{"formula": "ordered HgS0.2Se0.2Te0.6", "sg": "R3m", "xc": "GGA-PBEsol", "remark": "without LO-TO splitting", "top zone-centre optical mode [cm^-1]": 241}
{"formula": "w-BN", "sg": "P63mc", "case": "-3% uniaxial strain along [11-20]", "xc": "GGA-PBEsol", "remark": "without LO-TO splitting", "top zone-centre optical mode [cm^-1]": 1136, "experiment": "unstrained BN (hexagonal, AA' stacking, P63/mmc): highest zone-centre phonon 1366 cm⁻¹ (Raman spectroscopy)"}
{"formula": "β-MoB2", "case": "at 10 gigapascals", "xc": "r²SCAN", "remark": "without LO-TO splitting", "top zone-centre optical mode [cm^-1]": 958}
{"formula": "BaIrGe", "sg": "P4/nmm", "case": "-1.5% biaxial strain in the (001) plane", "xc": "SevenNet-0 (machine-learned potential)", "remark": "without LO-TO splitting", "top zone-centre optical mode [cm^-1]": 232}
{"formula": "WRh", "sg": "Pmma", "case": "+2.4% biaxial strain in the (010) plane, other dimensions held", "xc": "HSE", "remark": "without LO-TO splitting", "top zone-centre optical mode [cm^-1]": 187}
{"formula": "V2IrCu", "sg": "P4/mmm", "xc": "MACE-MPA-0 (machine-learned potential)", "remark": "without LO-TO splitting", "top zone-centre optical mode [cm^-1]": 228}
{"formula": "ZrHfNbN3", "sg": "P3m1", "case": "biaxially strained by -1.5% in the (0001) plane", "xc": "GGA-PBEsol", "remark": "without LO-TO splitting", "top zone-centre optical mode [cm^-1]": 557}
{"formula": "Ru5Ge", "sg": "P2/m", "case": "-1% uniaxial strain along [010]", "xc": "HSE", "remark": "without LO-TO splitting", "top zone-centre optical mode [cm^-1]": 273}
{"formula": "ScRuNiGa", "sg": "F-43m", "xc": "HSE", "remark": "without LO-TO splitting", "top zone-centre optical mode [cm^-1]": 277}
{"formula": "Y4Se3SCl4", "sg": "Fmm2", "case": "under +1.5% shear between [100] and [001]", "xc": "HSE06+D3(BJ)", "remark": "without LO-TO splitting", "top zone-centre optical mode [cm^-1]": 291}
{"formula": "Ti2V3Cr", "sg": "R-3m", "xc": "MACE-MPA-0 (machine-learned potential)", "remark": "doubtful: it relaxed to a cell whose proportions differ from the given one's by over 8%; without LO-TO splitting", "top zone-centre optical mode [cm^-1]": 222}
{"formula": "Ca3CdO4", "sg": "Pmmm", "case": "biaxially strained by -0.5% in the (001) plane", "xc": "r²SCAN", "remark": "without LO-TO splitting", "top zone-centre optical mode [cm^-1]": 468}
{"formula": "Ga2AlPSb2", "sg": "I-4m2", "xc": "r²SCAN", "remark": "without LO-TO splitting", "top zone-centre optical mode [cm^-1]": 292}
{"formula": "CaLaCu", "sg": "Cmcm", "case": "lattice parameters set to CaLaNi values", "xc": "SevenNet-l3i5 (machine-learned potential)", "remark": "without LO-TO splitting", "top zone-centre optical mode [cm^-1]": 170}
{"formula": "ordered GeS0.4Se0.6", "sg": "I4/mmm", "xc": "rev-vdW-DF2", "remark": "without LO-TO splitting", "top zone-centre optical mode [cm^-1]": 204}
{"formula": "ordered In0.5Ga0.5As0.75Sb0.25", "sg": "P3m1", "case": "under uniaxial strain of +0.8% in the [1-100] direction", "xc": "r²SCAN", "remark": "without LO-TO splitting", "top zone-centre optical mode [cm^-1]": 250}
{"formula": "Pd2B", "sg": "Pnnm", "case": "under uniaxial strain of -1% in the [001] direction", "xc": "HSE", "remark": "without LO-TO splitting", "top zone-centre optical mode [cm^-1]": 578}
{"formula": "Cd2HfO4", "sg": "C2/m", "case": "+2.25% biaxial (001) strain at constant perpendicular cell length", "xc": "HSE", "remark": "without LO-TO splitting", "top zone-centre optical mode [cm^-1]": 674}
{"formula": "Sc2GeSe", "sg": "R-3m", "case": "+1.12% shear strain between [0001] and [1-100]", "xc": "HISS", "remark": "without LO-TO splitting", "top zone-centre optical mode [cm^-1]": 278}
{"formula": "CePdBi", "sg": "P63/mmc", "case": "lattice parameters set to CePdSb values", "xc": "GGA-PBEsol", "remark": "without LO-TO splitting", "top zone-centre optical mode [cm^-1]": 201}
{"formula": "MgCd3S2Se2", "sg": "R3m", "xc": "PET-OMAD-S (machine-learned potential)", "remark": "without LO-TO splitting", "top zone-centre optical mode [cm^-1]": 354}
{"formula": "TaW3Mo4", "sg": "Pmmm", "case": "on the lattice of TaNb3Mo4", "xc": "HSE", "remark": "without LO-TO splitting", "top zone-centre optical mode [cm^-1]": 255}
{"formula": "WPtMo2S8", "sg": "P-6m2", "xc": "r²SCAN+D3(BJ)", "remark": "without LO-TO splitting", "top zone-centre optical mode [cm^-1]": 465}
{"formula": "ordered PbSnS1.5Se0.5", "sg": "R-3m", "case": "under uniaxial strain of -4.5% in the [0001] direction", "xc": "optPBE-vdW", "remark": "without LO-TO splitting", "top zone-centre optical mode [cm^-1]": 225}